L12 Pd3Fe [Pm-3m] was studied in MEAM (force field), where its volume per atom equals 14 Å3/atom. A neutral Li monovacancy (V_Li) in orthorhombic TiLiPO₅ (periodic cell with 32 atoms) was studied in mBJ, where its computed largest gap near E_F equals 4.300 eV and its computed energy of the lowest unoccupied state relative to the highest occupied state equals 0.000 eV. Within DFT (PBEsol), a (1 1 0)-oriented intermetallic Li₂RhGa surface [F4̄3m, cubic] (8.4 Å thick layer) is found to have a mean distance to the closest neighbouring atom of 2.506 Å, a film thickness measured between the outermost atomic centers of 7.431 Å and a smallest interatomic separation of 2.437 Å. As measured, ZrO2 (phase not stated) has an electron affinity of 2.07 eV. Within HSE06@PBE, a (1 0 0)-oriented t-zirconium(IV) oxide surface (7.2 Å thick layer) is found to have a CBM depth below vacuum of 1.7 eV. a (1 0 1)-oriented intermetallic Sc₂Co surface [I4/mcm, tetragonal] (10.5 Å thick layer) was studied in r2SCAN meta-GGA (remark: doubtful: it includes the strain energy of another functional's geometry), where its γ_surf equals 1.4 J/m2. ordered Sn₀.₈₇₅Ge₀.₁₂₅ [P4̄3m, cubic] was studied in GFN1-xTB (tight binding), where its v_t (polycrystal) equals 1.698 km/s and its θ_D from elastic constants equals 178.4 K. a (1 0 0)-oriented InBAlAs₃ surface [Imm2, orthorhombic] (3.8 Å thick layer) was studied in DFT (PBEsol), where its ionization energy equals 4.5 eV. a (1 1 0)-oriented half-Heusler ZnNiSb surface (8.3 Å thick layer) was studied in MACE-MPA-0 (machine-learned potential), where its γ_surf equals 0.8 J/m2. The (110) surface of tetragonal BaO2 [I4/mmm] (10.7 Å film) was studied in r2SCAN meta-GGA, where its mean distance to the closest neighbouring atom equals 1.889 Å, its film thickness measured between the outermost atomic centers equals 7.982 Å and its smallest interatomic separation equals 1.492 Å. Within HSE06 hybrid DFT, the (11-20) surface of ZnInAlO4 [R3m] (4.9 Å film) is found to have a computed band gap E_g of 2.7 eV. Within MACE-MPA-0 (machine-learned potential), a neutral C monovacancy (V_C) in HfBaCCl [R3m, rhombohedral] (28-atom simulation cell, with respect to the elemental phases) is found to have an E_f of 2.2 eV. A neutral Al monovacancy (V_Al) (8-fold site) in yttrium titanium aluminum carbide Y₃Ti₃Al₂C₂ [P4mm, tetragonal] (30-atom simulation cell, with respect to the elemental phases) was studied in DFT (PBE), where its E_f equals 3.0 eV. Sb substituting for Ti in KLaTi2O6 [P4/mmm] (25% Sb) was studied in RPBE (remark: doubtful: the moment doesn't fit the electron count, so bands are partly filled on this k-mesh), where its M_tot per cell equals 0.875 Bohr magnetons and its largest atomic spin magnetic moment equals 0.276 Bohr magnetons. Mo3Al3Si2Ge [C2] was studied in r2SCAN meta-GGA, where its Ge–neighbour distance averaged over the 10 closest atoms equals 2.695 Å and its Si–neighbour distance averaged over the 10 closest atoms equals 2.682 Å. As measured, CdO (Fm-3m) has a mean surface energy of 0.5 J/m² (rough surface enthalpy from heat of dissolution of powder, heat of solution calorimetry). The (0 0 1) facet of cadmium monoxide (CdO) [Fm3̄m, cubic] (18.8 Å thick layer) was studied in DFT (PBEsol), where its γ_surf equals 0.7 J/m2. Within DFT (PBE), a neutral Cu interstitial (Cuᵢ) in Ruddlesden-Popper MnSr₂O₄ (periodic cell with 28 atoms) is found to have a maximum atomic displacement in the host lattice of 0.247 Å. Within PET-MAD-S 1.6 (machine-learned potential), a (0 1 0)-oriented FeB-type lanthanum monosilicide surface (6.0 Å thick layer) is found to have a γ_surf of 1.0 J/m2. Measurements on SnSb2Te4 (R-3m) find a volume of 31.94 Å³/atom (diffraction). SnSb₂Te₄ [R3̄m, rhombohedral] was studied in rev-vdW-DF2, where its volume per atom equals 33 Å3/atom. Within PW91, a (112̄0)-oriented rhombohedral germanium(II) telluride surface (8.3 Å thick layer) is found to have an ionization energy of 4.6 eV. the hafnium zirconium nitride HfZr₂N₃ [C2/m, monoclinic] was studied in MACE-MPA-0 (machine-learned potential), where its volume per atom equals 12 Å3/atom. A sheet of Si₃H (Br-terminated in place of the outermost H) was studied in DFT (PBEsol), where its ionization energy equals 5.3 eV. Within DFT (PBE), spinel cadmium aluminum oxide [Fd3̄m, cubic] is found to have a one-third of the trace of the high-frequency dielectric tensor of 3.747, an orientationally averaged refractive index in the long-wavelength limit of 1.936 and a n_e − n_o of 0.000. A (0001) film of Si3N4 (about 7 Å thick) was studied in DFT (PBEsol), where its CBM depth below vacuum equals 3.9 eV. Measurements on KF (Fm-3m) find an ionisation energy of 10.44 eV (photoelectric threshold). Within HSE06@PBE, the (001) surface of KF [Fm-3m] (10.6 Å film) is found to have an ionization energy of 7.8 eV. Experiment gives Mn2V2O7 (phase not stated) an ionisation energy of 5.5 eV (film, UPS). a (1 1 0)-oriented thortveitite-type manganese(II) pyrovanadate surface (5.1 Å thick layer) was studied in PBE+U, where its ionization energy equals 6.5 eV. As measured, undoped Bi2YO4Cl (P4/mmm) has a band gap of 2.5 eV (powder, diffuse reflectance). Cd at the Bi position (Cd_Bi) in Bi₂YO₄Cl [P4/mmm, tetragonal] (1 of 8 replaced) was studied in r2SCAN meta-GGA, where its computed largest gap near E_F equals 2.115 eV and its computed energy of the lowest unoccupied state relative to the highest occupied state equals 0.000 eV. VLi₆Br₄Cl₄ [I4/mmm, tetragonal] was studied in DFT (PBEsol) (remark: doubtful: it includes the strain energy of another functional's geometry), where its formation energy equals -1.6 eV/atom. The (112̄0) facet of mercury zinc telluride HgZn₂Te₃ [P3m1, trigonal] (8.8 Å thick layer) was studied in DFT (PBEsol), where its γ_surf equals 0.2 J/m2. Within r2SCAN meta-GGA, Au substituting for Ca in CaMgF4 [I41md] (1 in 4) is found to have a substitution energy E_sub of 9.9 eV. Within r2SCAN meta-GGA, a neutral C interstitial in CuAl7 [P2/m] (32-atom cell) is found to have a near-Fermi-level density of states (DOS, window half-width ≈ 0.4 eV) of 0.360 states/eV per atom. Within PBE+D3(BJ), a sheet of ordered BiSbS₀.₅Te₀.₅Se₂ [Pm, monoclinic] (thickness 1 layer) is found to have a cleavage energy E_cl of 0.4 J/m2. Within DFT (PBEsol), CrFe [Pm-3m] is found to have a near-Fermi-level density of states (DOS, window half-width ≈ 0.4 eV) of 1.583 states/eV per atom, a spin polarization near the Fermi level of 56.31 % and a largest atomic spin magnetic moment of 1.339 Bohr magnetons.